formula  space group  system  lab value  theory  remark  result
W4AlSe8  F-43m  Cl_Se (4-fold site), 1 in 16  -  GFN1-xTB (tight binding)  -  electronic DOS in a window of about ±0.4 eV centered on the Fermi energy 0.559 states/eV per atom
AlB2N3  -  O_N in a sheet, 8.33% O  -  HSE06  -  VBM depth below vacuum 2.20 eV
K2SnBr4(0 0 1) slab  C2/m  15.7 Å film  -  HISS  -  calculated band gap 3.50 eV
hexagonal nickel(II) telluride  -  -  -  HSE06  -  calculated band gap 0.00 eV
Ru9Zn7Sb8  Fm-3m  -  -  LDA  doubtful: it includes the strain energy of another functional's geometry  enthalpy of formation -0.12 eV/atom
RuAl3  P42/mnm  Si_Al (9-fold site), 1 in 24  -  HSE06  doubtful  net μ_spin per cell 0.000 μB; highest spin magnetic moment among all atomic sites 0.000 μB
CaMo2O6  C2/m  -  -  r2SCAN  doubtful  enthalpy of formation -2.41 eV/atom
BaSr3Zn2  P4mm  (110) surface, 8.3 Å film  -  PBEsol  doubtful  electronic DOS in a window of about ±0.2 eV centered on the Fermi energy 1.024 states/eV per atom
CaIr2SiGe  I4mm  Si_Ge^{×}, 25-atom cell, from the pure elements  -  vdW-DF-cx  doubtful: it includes the strain energy of another functional's geometry  formation energy E_f -0.73 eV
Au3Ag2In(1 0 0) slab  Pmmn  9.6 Å film  -  HSE06  -  calculated band gap 0.00 eV
Ba2Cu2Cd2S5  C2/m  -  -  PBEsol  -  directionally averaged hole effective mass (harmonic mean) 0.617 m_e; G_VRH 23.92 GPa; VRH Young's modulus 61.49 GPa; polycrystalline Poisson's ratio ν (Hill average) 0.285; aggregate compressional wave velocity V_P 3.850 km s⁻¹
Mg2Ac4Ni2O11N  P4/mmm  middle pair  -  HSE06  -  calculated widest gap in the density of states around E_F 0.350 eV; net μ_spin per cell 2 μB; highest spin magnetic moment among all atomic sites 0.643 μB
LaYNiCu(1 1 0) slab  F-43m  4.9 Å film  -  PET-OMat-S (machine-learned potential)  -  surface energy σ 0.59 J/m2
Zr3Ru2Si4(0 1 0) slab  C2/m  8.0 Å film  -  HSE12  doubtful: it includes the strain energy of another functional's geometry  surface energy σ 2.29 J/m2
PtCu2Al2  P3m1  -  -  HISS+SOC  -  calculated band gap 0.00 eV
CsGaSe2(1 0 0) slab  C2/c  10.5 Å film  -  HISS  -  calculated band gap 3.39 eV
V3SnO8  P1  Cr_V (site 3 of 3), 1 in 9  -  HISS  -  calculated widest gap in the density of states around E_F 3.301 eV; calculated gap between the highest occupied and lowest unoccupied levels 3.301 eV; net μ_spin per cell 10 μB; highest spin magnetic moment among all atomic sites 2.575 μB
TaPt2(0 0 1) slab  Cmcm  9.5 Å film  -  HSE06  -  calculated band gap 0.00 eV
CuMnBr6  C2/m  Ag substituting for Cu, 1 in 4  -  r2SCAN+rVV10  -  electronic DOS in a window of about ±0.4 eV centered on the Fermi energy 0.409 states/eV per atom; spin polarization near the Fermi level 10.86 %; net μ_spin per cell 14.01 μB; highest spin magnetic moment among all atomic sites 3.215 μB
HfZrVS6  R3  -  -  PBEsol+SOC  -  electronic DOS in a window of about ±0.2 eV centered on the Fermi energy 0.530 states/eV per atom; highest spin magnetic moment among all atomic sites 1.038 μB; largest orbital moment magnitude on any atom 0.018 μB
RbK4F5  -  film with its surfaces parallel to the (110) planes, about 11 Å thick ({321} on the underlying cubic axes), with Na for the outermost K  -  r2SCAN  -  VBM depth below vacuum 6.15 eV
AgAl3As2Te2  P-4m2  S_Te, 1 in 8  -  vdW-DF2  doubtful: it includes the strain energy of another functional's geometry  substitutional energy -1.10 eV
NbGa5Se9  P1  far pair  -  AM05  -  net μ_spin per cell 4 μB; highest spin magnetic moment among all atomic sites 1.456 μB
Ta2V3Sn  P63/mmc  Ta_Sn^{×}, 36-atom cell  -  PBEsol  -  electronic DOS in a window of about ±0.4 eV centered on the Fermi energy 0.986 states/eV per atom
Pd6SnTe2  P-62m  -  -  SevenNet-l3i5 (machine-learned potential)  -  bulk elastic modulus 131 GPa
TaMoS4  R3m  Bi_Ta, 1 in 4  -  HSE12s  -  electronic DOS in a window of about ±0.4 eV centered on the Fermi energy 0.145 states/eV per atom
CaAuZn2  -  (010) film, about 10 Å thick (on the ordered crystal's own axes)  -  WC  -  calculated band gap 0.00 eV
open-framework silicon (Si24)  Cmcm  Pb_Si (site 3 of 3), 1 in 60  undoped Si (Cmcm): band gap = 1.29 eV (powder, optical absorption edge)  M08-SO  -  calculated widest gap in the density of states around E_F 3.026 eV; calculated gap between the highest occupied and lowest unoccupied levels 3.026 eV
Ag7Cu  P4/mmm  -  -  r2SCAN  -  electronic DOS in a window of about ±0.4 eV centered on the Fermi energy 0.264 states/eV per atom
V2GaC  P63/mmc  (10-10) surface, 12.6 Å film  -  r2SCAN  -  electronic DOS in a window of about ±0.2 eV centered on the Fermi energy 0.704 states/eV per atom
Mo3VSe7Te  P3m1  -  -  rVV10  -  electronic DOS in a window of about ±0.4 eV centered on the Fermi energy 0.225 states/eV per atom; spin polarization near the Fermi level -21.74 %; G_VRH 28.36 GPa; VRH Young's modulus 70.95 GPa; c11 147.5 GPa; c12 40.11 GPa
MnFeNi5Ga  Amm2  -  -  PET-OMat-S (machine-learned potential)  -  v_t (polycrystal) 2.764 km s⁻¹; Debye temperature from elastic constants 404.4 K